Calculated properties

HSE06 gives Tl2LaBr5 (Pnma) a calculated least direct gap of 4.04 eV and a calculated band gap with spin-orbit coupling of 3.69 eV.

G0W0 from r²SCAN (with r²SCAN's spin-orbit coupling added) gives Al2Te3 (Cc) a calculated least direct gap by G0W0 with spin-orbit coupling of 2.65 eV and a calculated excess of the least direct gap over the band gap by G0W0 with spin-orbit coupling of 0.13 eV.

AMSET (on r²SCAN's bands) gives Mg2Si2AsP3 (C2) a mobility of electrons in the cell of 395.0 cm²/(V s) and a mobility of holes in the cell of 231.5 cm²/(V s).

HSE06 gives In2S3 (Imm2) a calculated least direct gap of 1.89 eV. In the lab, In2S3 (β, I41/amd) shows a smallest direct gap of 2.03 eV (300 K, optical).

r²SCAN+rVV10 predicts that Rb2SiS3 (C2/m) has a volume of 29.0 Å³ per atom. In experiments on it, the volume is 29.48 Å³/atom (296 K, diffraction).

HSE06 predicts that γ-MgAgSb has a calculated band gap of 0.00 eV. Experiment gives MgAgSb (I-4c2) a band gap of 0.16 eV (estimate from experiment).

PBEsol+DMFT at 600 K with a fixed double counting, paramagnetic predicts that SmRh2Ge2 (I4/mmm) (remark: 4f levels left out; 4f moments left out) has a paramagnet's gap by DMFT of 0.0 eV, a mass enhancement by DMFT of 1.07, an electronic heat capacity coefficient γ by DMFT, per formula unit of 7.8 mJ/(mol K²), an instantaneous local moment by DMFT of 1.202 μB and a lasting local moment by DMFT of 0.06 μB.

r2SCAN predicts that the (100) antiperovskite Mg3SbN surface (remark: may be polar) has a surface energy of 1.17 J/m².

HSE06 gives Cs2ZrO3 (Cmcm) a calculated least direct gap of 5.42 eV, a density of 5.13 g/cm³ and an energy above competing phases of -57 meV/atom. As measured, it has a density of 5.2 g/cm³ (orthorhombic, theoretical (X-ray) density).

HSE06 gives MgMnTi2O6 (R3) a net moment of 0.00 μB per atom.

PBEsol+DMFT at 600 K with a fixed double counting, paramagnetic predicts that Fe3B2 (P4/mbm) has a paramagnet's gap by DMFT of 0.0 eV, a mass enhancement by DMFT of 3.36, an electronic heat capacity coefficient γ by DMFT, per formula unit of 104.7 mJ/(mol K²), a largest instantaneous local moment along one axis by DMFT of 2.15 μB and a paramagnet's largest lasting local moment along one axis by DMFT of 1.35 μB.

r2SCAN predicts that the (100) A15 Nb3Ge surface (Pm-3n) has a surface energy of 2.18 J/m².

r2SCAN gives the (331) surface of PrPtBi (F-43m) a surface energy of 1.17 J/m².

PBEsol+DMFT at 600 K with a fixed double counting, paramagnetic predicts that W7Cr (Im-3m) has a paramagnet's gap by DMFT of 0.0 eV, a mass enhancement by DMFT of 1.09, an electronic heat capacity coefficient γ by DMFT, per formula unit of 10.8 mJ/(mol K²), an instantaneous local moment by DMFT of 1.928 μB and a lasting local moment by DMFT of 0.23 μB.

r2SCAN gives LiSbTeO6 (P-31c) a shear modulus of 34 GPa and a Young's modulus of 87 GPa.

r2SCAN gives Hf3VMn8 (P3m1) a net moment of 0.00 μB per atom.